PET-MAD-S 1.6 (machine-learned potential) gives a Ge_Al center in Al2AsSb in P-4m2 (substituted fraction x = 1/16) a substitution energy E_sub of 1.04 eV. PBEsol predicts that the (001) facet of GeO4Si in P2_1/c (7.0 Å thick layer) has a CBM depth below vacuum of 4.26 eV. PBEsol gives the (111) surface of Co in Fm-3m (18.0 Å film) a net magnetic moment μ of 1.64 Bohr magnetons per atom. r²SCAN predicts that BaPb6Sr in Fm-3m (remark: doubtful: the cell and its end members may not have kept one structure) has a ΔH_mix relative to SrPb3 (Pm-3m) and BaPb3 (Pm-3m) of 5.028 meV atom⁻¹. SevenNet-0 (machine-learned potential) predicts that Al2AsP in R3m has an elastic modulus C44 of 31.59 GPa, a ν_H of 0.309, an empirically estimated Vickers hardness of 5.463 GPa, a polycrystalline longitudinal sound velocity of 6.605 km/s, a v_t (polycrystal) of 3.472 km/s and a Debye characteristic temperature from elastic data of 411.8 K. LDA gives a Co_Cu center in Al2Cu in P-3m1 (substituted fraction x = 1/9) (remark: doubtful: it includes the strain energy of another functional's geometry) a substitution energy E_sub of -0.41 eV. MACE-MPA-0+D3(BJ) (machine-learned potential) predicts that BiSb3Te6 in Pm has a compression modulus of 38 GPa. In experiments on BiSb3Te6 (alloy, R-3m), the bulk modulus is 39 GPa (ultrasonic pulse-echo). r²SCAN predicts that the (11-20) surface of TaNb3C4 in R-3m (6.3 Å film) has a calculated energy band gap of 0.00 eV.